{"formula": "inverse perovskite Ca3SnO", "xc": "MACE-MPA-0 (machine-learned potential)", "GH [GPa]": 44.41, "polycrystalline Young's modulus (Hill) [GPa]": 107.2, "elastic stiffness coefficient c11 [GPa]": 105.8, "elastic stiffness coefficient c12 [GPa]": 38.38, "elastic stiffness coefficient c44 [GPa]": 53.41, "Poisson's ratio (Hill)": 0.206}
{"formula": "MnFeCo3Ni3", "sg": "#115", "xc": "SevenNet-l3i5 (machine-learned potential)", "GH [GPa]": 87.00, "polycrystalline Young's modulus (Hill) [GPa]": 227.4, "elastic stiffness coefficient c11 [GPa]": 259.4, "elastic stiffness coefficient c12 [GPa]": 172.4, "elastic stiffness coefficient c13 [GPa]": 164.1, "elastic stiffness coefficient c33 [GPa]": 245.9}
{"formula": "rock-salt gallium nitride", "sg": "#225", "xc": "PET-OMAD-S (machine-learned potential)", "GH [GPa]": 154.5, "polycrystalline Young's modulus (Hill) [GPa]": 383.5, "E − EWZ [meV atom⁻¹]": 430.0, "Poisson's ratio (Hill)": 0.241, "polycrystalline longitudinal elastic wave velocity vl [km s⁻¹]": 7.827, "transverse wave speed cT in a polycrystalline solid [km s⁻¹]": 4.574, "experiment": "GaN (P63mc): Young's modulus = 308 GPa (single crystal), Poisson's ratio = 0.255 (isotropic average of measured elastic constants), transverse speed of sound = 4.44 km/s (from the single-crystal elastic constants); GaN (wurtzite, P63mc): shear modulus = 121 GPa (single crystal, indentation), longitudinal speed of sound = 8 km/s"}
{"formula": "Hf3Ti2CrN6", "sg": "Pm", "xc": "PET-OMat-S (machine-learned potential)", "GH [GPa]": 134.6, "polycrystalline Young's modulus (Hill) [GPa]": 339.6, "Poisson's ratio (Hill)": 0.262, "polycrystalline longitudinal elastic wave velocity vl [km s⁻¹]": 6.449, "transverse wave speed cT in a polycrystalline solid [km s⁻¹]": 3.662, "Debye temperature (elastic) [K]": 552.1}
{"formula": "ThPd4Al8", "sg": "#139", "case": "in the ThCu4Al8 lattice", "xc": "PET-OMat-S (machine-learned potential)", "GH [GPa]": 78.42, "polycrystalline Young's modulus (Hill) [GPa]": 201.9, "elastic stiffness coefficient c11 [GPa]": 274.2, "elastic stiffness coefficient c12 [GPa]": 96.05, "elastic stiffness coefficient c13 [GPa]": 88.56, "elastic stiffness coefficient c33 [GPa]": 332.3}
{"formula": "MgPbO3", "sg": "#221", "xc": "MACE-MPA-0 (machine-learned potential)", "GH [GPa]": 49.38, "polycrystalline Young's modulus (Hill) [GPa]": 131.1, "elastic stiffness coefficient c11 [GPa]": 262.0, "elastic stiffness coefficient c12 [GPa]": 58.90, "elastic stiffness coefficient c44 [GPa]": 29.07, "Poisson's ratio (Hill)": 0.327}
{"formula": "CrNbS2O10", "sg": "P4", "xc": "SevenNet-0 (machine-learned potential)", "GH [GPa]": 45.93, "polycrystalline Young's modulus (Hill) [GPa]": 99.86, "elastic stiffness coefficient c11 [GPa]": 171.9, "elastic stiffness coefficient c12 [GPa]": -22.50, "elastic stiffness coefficient c13 [GPa]": 5.91, "elastic stiffness coefficient c33 [GPa]": 64.60}
{"formula": "NaSnFBr2", "sg": "#123", "xc": "PET-MAD-S 1.6 (machine-learned potential)", "GH [GPa]": 8.84, "polycrystalline Young's modulus (Hill) [GPa]": 23.97, "elastic stiffness coefficient c11 [GPa]": 59.79, "elastic stiffness coefficient c12 [GPa]": 12.50, "elastic stiffness coefficient c13 [GPa]": 3.47, "elastic stiffness coefficient c33 [GPa]": 92.54}